{"compound": "FeNbSe4", "space_group": "Cm", "system": "sheet, thickness of 3 layers", "method": "MACE-MPA-0 (machine-learned potential)", "remark": "doubtful: it includes the strain energy of another functional's geometry", "cleaving energy [J m-2]": -0.05}
{"compound": "As2CdSrZn", "space_group": "P3m1", "system": "neutral antisite zinc on the arsenic sublattice (next to 3 Cd and 1 Zn), 45-atom cell, chemical potentials of the pure elements", "method": "GGA-PBEsol", "remark": "doubtful", "defect formation energy [eV]": 2.31}
{"compound": "SnSi5Ge5C", "space_group": "Pm", "system": "Al substituting for Si (site 1 of 5), 1 in 10", "method": "GFN1-xTB (tight binding)", "average DOS within approximately ±0.4 eV of the Fermi level [states/eV per atom]": 0.301}
{"compound": "B4MoNb", "space_group": "P6/mmm", "system": "neutral antisite molybdenum on the niobium sublattice, supercell of 24 atoms", "method": "GGA-PBEsol", "average DOS within approximately ±0.4 eV of the Fermi level [states/eV per atom]": 0.414}
{"compound": "NiAs-type BiPt (11-20) surface", "space_group": "P63/mmc", "system": "slab thickness = 8.7 Å", "method": "r2SCAN meta-GGA", "calculated energy band gap [eV]": 0.00, "experiment": "bulk BiPt (B8_1, P63/mmc): band gap = 0 eV (a metal, no gap)"}
{"compound": "Ge6Mo2W", "space_group": "C2/m", "method": "GGA-PBEsol", "lattice parameter a [Å]": 8.822, "lattice parameter b [Å]": 3.297, "c-axis lattice parameter [Å]": 9.895}
{"compound": "Al2AsBi (11-20) surface", "space_group": "R3m", "system": "slab thickness = 4.2 Å", "method": "PBE+D3(BJ)", "electron affinity (EA) [eV]": 3.55}
{"compound": "WC-type MoN", "space_group": "P-6m2", "system": "(11-20) surface, 5.7 Å film", "method": "GGA-PBE", "average DOS within approximately ±0.2 eV of the Fermi level [states/eV per atom]": 0.480}
{"compound": "NTa", "space_group": "P-6m2", "system": "hafnium on the tantalum site, 12.5% Hf-doped, under -2.4% (0001) epitaxial strain", "method": "GGA-PBEsol", "average DOS within approximately ±0.4 eV of the Fermi level [states/eV per atom]": 0.213}
{"compound": "TiTaSi4", "space_group": "Amm2", "system": "(010) surface, 3.5 Å film", "method": "GGA-PBEsol", "work function Φ [eV]": 4.71}
{"compound": "Ni", "space_group": "Fm-3m", "system": "substitutional cobalt atom, on 1 of 27 sublattice sites", "method": "GGA-PBEsol", "lattice parameter a [Å]": 3.462, "average bond length at the dopant site (12 nearest neighbors) [Å]": 2.440, "volume change per atom [%]": 0.013}
{"compound": "GeN4Sn2", "space_group": "Pm", "system": "aluminum on the tin site (site 1 of 4), dopant: Al, 25%", "method": "rSCAN", "remark": "doubtful: the moment doesn't fit the electron count, so bands are partly filled on this k-mesh", "total spin magnetic moment of the cell [μ_B]": 0.716, "largest local magnetic moment (spin contribution) [μ_B]": 0.238}
{"compound": "C3NbTa2 (10-10) surface", "space_group": "P-3m1", "system": "slab thickness = 10.9 Å", "method": "GGA-PBEsol", "work function Φ [eV]": 4.25}
{"compound": "As2HfMo (010) surface", "space_group": "Imm2", "system": "slab thickness = 5.3 Å", "method": "GGA-PBEsol", "calculated energy band gap [eV]": 0.00}
{"compound": "TiSnS3Se", "space_group": "P3m1", "system": "Zr substituting for Ti (next to 3 S and 3 Se), 1 in 6", "method": "rVV10", "substitutional energy [eV]": -0.82}
{"compound": "CoNiSi2 (001) surface", "space_group": "P21", "system": "slab thickness = 4.5 Å", "method": "GGA-PBE", "average DOS within approximately ±0.2 eV of the Fermi level [states/eV per atom]": 0.566}
{"compound": "Al6SSe3Te2", "system": "sheet", "method": "GGA-PBEsol", "heat of formation [eV/atom]": -0.56}
{"compound": "GeLi2S2Se", "space_group": "Cc", "method": "PET-MAD-S 1.6 (machine-learned potential)", "bulk elastic modulus [GPa]": 34}
{"compound": "beta-GaAlO3", "space_group": "C2/m", "system": "(001) surface, 16.8 Å film", "method": "HSE06@PBE", "calculated energy band gap [eV]": 3.24, "experiment": "GaAlO3 (alloy, R-3c): band gap = 6.45 eV (film, XPS energy-loss onset)"}
{"compound": "ordered W0.5Mo0.5Te2", "space_group": "Pmn21", "method": "PET-OMAD-S (machine-learned potential)", "remark": "doubtful: it includes the strain energy of another functional's geometry", "heat of formation [eV/atom]": -0.15}
{"compound": "A15 AsV3", "method": "r2SCAN meta-GGA", "cell volume per atom [Å^3/atom]": 13.0}
{"compound": "zinc-blende AlAs (110) surface", "space_group": "F-43m", "system": "slab thickness = 18.2 Å", "method": "DFT-LDA", "ionization energy [eV]": 5.51, "experiment": "AlAs (F-43m): ionisation energy = 6 eV"}
{"compound": "NbSSe", "space_group": "R3m", "system": "sheet, thickness of 2 layers", "method": "vdW-DF", "average DOS within approximately ±0.2 eV of the Fermi level [states/eV per atom]": 0.920}
{"compound": "W2Zr", "space_group": "Fd-3m", "system": "neutral zirconium-site vacancy, supercell of 24 atoms", "method": "revPBE", "average DOS within approximately ±0.4 eV of the Fermi level [states/eV per atom]": 0.763}
{"compound": "L10 NiPt (110) surface", "system": "slab thickness = 7.6 Å", "method": "WC", "work function Φ [eV]": 5.26}
{"compound": "Ta2O5", "space_group": "Pmmn", "system": "(010) surface, 13.0 Å film", "method": "r2SCAN meta-GGA", "remark": "doubtful: the cell's symmetry or starting geometry may have kept it from a lower structure", "electron affinity (EA) [eV]": 4.50, "experiment": "Ta2O5 (phase not stated): electron affinity = 3.3 eV"}
{"compound": "BiBrCdO2 (010) surface", "space_group": "P21/m", "system": "slab thickness = 4.2 Å", "method": "GGA-PBEsol", "calculated minimum direct band gap [eV]": 3.036}
{"compound": "ordered NaBr0.5Cl0.5 (110) surface", "space_group": "P4/mmm", "system": "slab thickness = 5.8 Å", "method": "GGA-PBEsol", "⟨dNN⟩ [Å]": 2.807, "slab thickness between the outermost nuclei [Å]": 3.214, "smallest interatomic separation [Å]": 2.724}
{"compound": "AlF3", "space_group": "Pm-3m", "method": "GGA-PBE", "electron effective mass [m₀]": 0.61}
{"compound": "IrRu (110) surface", "space_group": "P4/mmm", "system": "slab thickness = 5.7 Å", "method": "DFT-LDA", "average DOS within approximately ±0.2 eV of the Fermi level [states/eV per atom]": 1.423}
{"compound": "I2Te2Th", "space_group": "C2/m", "system": "sheet, thickness of 3 layers", "method": "rVV10", "cleaving energy [J m-2]": 0.31}
{"compound": "C3Hf4N", "space_group": "R-3m", "system": "-0.5% biaxial strain in the (0001) plane ({111} of the parent cubic lattice)", "method": "GGA-PBE", "lattice parameter a [Å]": 3.256, "c-axis lattice parameter [Å]": 32.14}